{"formula": "Au₃Ag₂Sn", "sg": "C2/m, no. 12", "case": "(001) plane strained biaxially by -1%", "xc": "DFT (r2SCAN)", "density of states within about 0.2 eV of the Fermi energy [states/eV per atom]": 0.221, "ΔE vs. the undeformed cell [meV atom⁻¹]": 2.187, "mean in-plane stress σ_∥ (positive = tensile) [GPa]": -2.034}
{"formula": "Ge₂PBr", "case": "sheet, biaxial in-plane strain ε = -2%", "xc": "DFT (PBEsol)", "wavenumber of the lowest-lying optical phonon at the Brillouin zone centre (negative if imaginary) [cm^-1]": 44.64}
{"formula": "VNb₂TaO₈", "sg": "Pm, no. 6", "xc": "MACE-MPA-0 (machine-learned potential)", "volume [A^3/atom]": 12.1}
{"formula": "CuMg4P3", "sg": "P-6m2", "case": "at 1 GPa", "xc": "DFT (PBEsol)", "length of lattice vector a [Å]": 4.465, "lattice constant c [Å]": 8.405, "mass density [g/cm³]": 2.902, "⟨d_NN⟩ [Å]": 2.518, "first-shell ⟨d⟩ at the Mg site [Å]": 2.760}
{"formula": "monoclinic InSe", "case": "at p = 0.5 GPa", "xc": "PBEsol+D3", "remark": "doubtful: this method may have relaxed the cell to another structure than the given one; without LO-TO splitting", "highest-frequency Γ mode without LO–TO splitting [cm^-1]": 220, "measured": "InSe (γ (3R), R3m) at ambient pressure: highest zone-centre phonon = 225 cm⁻¹ (single crystal, A1 nonpolar mode, Raman scattering)"}
{"formula": "rutile-type CaBr2", "sg": "P42/mnm", "xc": "MACE-MPA-0 (machine-learned potential)", "volume [A^3/atom]": 34.7, "measured": "CaBr2 (Pnnm): volume = 32.74 Å³/atom (diffraction)"}
{"formula": "InGaP2", "sg": "P3m1", "xc": "r2SCANh", "calculated electronic band gap [eV]": 1.85, "measured": "InGaP2 (phase not stated): band gap = 1.83 eV (p-type)"}
{"formula": "GaSn", "sg": "Imm2, no. 44", "case": "(001) plane strained biaxially by -1%", "xc": "DFT (PBE)", "density of states within about 0.2 eV of the Fermi energy [states/eV per atom]": 0.486, "ΔE vs. the undeformed cell [meV atom⁻¹]": 1.323, "mean in-plane stress σ_∥ (positive = tensile) [GPa]": -1.013}
{"formula": "Ca3BAsO3", "sg": "P63/mmc", "xc": "DFT (PBE)", "elastic tensor component C13 [GPa]": 28.34, "elastic tensor component C33 [GPa]": 94.50, "elastic tensor component C44 [GPa]": 33.90}
{"formula": "ordered Ta₀.₅Nb₀.₅Mo", "sg": "Pmmm, no. 47", "case": "+1.5% [010]/[001] shear strain", "xc": "LAK", "density of states within about 0.2 eV of the Fermi energy [states/eV per atom]": 0.732, "Fermi velocity averaged over the Fermi surface [10⁵ m/s]": 6.216, "ΔE vs. the undeformed cell [meV atom⁻¹]": 1.250, "shear stress τ [GPa]": 1.486}
{"formula": "ordered GaSe₀.₇₅S₀.₂₅", "sg": "P3m1, no. 156", "xc": "DFT-LDA", "harmonic mean of the directional hole effective masses [m0]": 0.264}
{"formula": "Sc₂InGaSe₆", "sg": "P3̄m1, no. 164", "xc": "DFT (PBE)", "E_f [eV atom⁻¹]": -0.89}
{"formula": "HfPtS₄", "sg": "P2/m, no. 10", "xc": "HSE06@PBE", "calculated minimum direct band gap [eV]": 1.777}
{"formula": "HfTiO4", "sg": "P-4m2", "xc": "DFT (r2SCAN)", "volume [A^3/atom]": 10.4}
{"formula": "ordered MoS₁.₅Se₀.₅", "sg": "Pmm2, no. 25", "case": "(010) plane strained biaxially by +3.6%", "xc": "HSE06@PBE", "calculated electronic band gap [eV]": 0.68, "measured": "MoS1.5Se0.5 (alloy, P63/mmc): optical gap = 1.79 eV (1 layer, photoluminescence)"}
{"formula": "Ta5V5N12", "sg": "P321", "xc": "hybrid DFT (HSE06)", "calculated electronic band gap [eV]": 0.00}
{"formula": "ordered AlP₀.₅As₀.₅", "sg": "P4̄m2, no. 115", "case": "with the lattice vectors of Ga₂PAs", "xc": "GFN1-xTB (tight binding)", "wavenumber of the lowest-lying optical phonon at the Brillouin zone centre (negative if imaginary) [cm^-1]": 69.35}
{"formula": "La₂RuGaO₆", "sg": "P4/mmm, no. 123", "case": "at p = 3 GPa", "xc": "PET-OMat-S (machine-learned potential)", "volume [A^3/atom]": 12.1}
{"formula": "Sc₃Co₂Si₃", "sg": "Cmcm, no. 63", "case": "at p = 5 GPa", "xc": "PET-OMAD-S (machine-learned potential)", "volume [A^3/atom]": 14.6}
{"formula": "Fe", "sg": "Fm-3m", "xc": "rSCAN", "density of states within about 0.2 eV of the Fermi energy [states/eV per atom]": 1.595, "Fermi velocity averaged over the Fermi surface [10⁵ m/s]": 3.812}
{"formula": "SrC₂-I", "xc": "DFT (PBE)", "volume [A^3/atom]": 19.3, "measured": "volume = 19.09 Å³/atom (diffraction)"}
{"formula": "ScGe2SbTe5", "sg": "P3m1", "case": "+3% biaxial strain in the (0001) plane", "xc": "rev-vdW-DF2", "out-of-plane strain normal to (0001) [%]": -2.480}
{"formula": "Na₂IrO₃", "sg": "C2/m, no. 12", "case": "ε = +2.4% along [010], all other strain components zero", "xc": "SevenNet-0 (machine-learned potential)", "ΔE vs. the undeformed cell [meV atom⁻¹]": 3.182, "axial stress under uniaxial loading (tensile positive) [GPa]": 3.547}
{"formula": "In2AuSb3", "sg": "Cm", "case": "Cm order", "xc": "RPBE", "remark": "doubtful: it includes the strain energy of another functional's geometry", "relative energy E_rel (reference: Imm2 ordering) [meV atom⁻¹]": -4.129}
{"formula": "Na₂ScTa₂O₈", "sg": "P4/mmm, no. 123", "xc": "MACE-MPA-0 (machine-learned potential)", "wavenumber of the lowest-lying optical phonon at the Brillouin zone centre (negative if imaginary) [cm^-1]": -285.8}
{"formula": "NbGa₃", "sg": "I4/mmm, no. 139", "xc": "MS2", "remark": "doubtful: it includes the strain energy of another functional's geometry", "E_f [eV atom⁻¹]": -0.42}
{"formula": "ordered W₀.₅Mo₀.₅Se₂", "sg": "P6̄m2, no. 187", "xc": "DFT-LDA", "calculated minimum direct band gap [eV]": 1.272, "measured": "W0.5Mo0.5Se2 (alloy, P63/mmc): smallest direct gap = 1.56 eV (optical absorption at room temperature)"}
{"formula": "ordered Mg₀.₇₅Zn₀.₂₅O", "sg": "P3m1, no. 156", "case": "(112̄0) plane strained biaxially by +3%", "xc": "PET-OMAD-S (machine-learned potential)", "ΔE vs. the undeformed cell [meV atom⁻¹]": 11.69, "mean in-plane stress σ_∥ (positive = tensile) [GPa]": 5.475}
{"formula": "Cr₆Cu₂CN", "sg": "Fm3̄m, no. 225", "case": "+3.6% equibiaxial strain in (111), other strain components zero", "xc": "DFT-LDA", "density of states within about 0.2 eV of the Fermi energy [states/eV per atom]": 1.459}
{"formula": "SnSi₄CGe₄", "sg": "R3m, no. 160", "xc": "DFT (r2SCAN)", "volume [A^3/atom]": 20.5}
{"formula": "δ′-Ti2N", "sg": "I41/amd", "case": "-0.5% biaxial strain in the (100) plane", "xc": "DFT (PBEsol)", "volume [A^3/atom]": 12.3, "measured": "unstrained Ti2N (I41/amd): volume = 12.58 Å³/atom (diffraction)"}
{"formula": "PtPdSi₂", "sg": "Pmn2₁, no. 31", "xc": "PET-OMAD-S (machine-learned potential)", "volume [A^3/atom]": 14.7}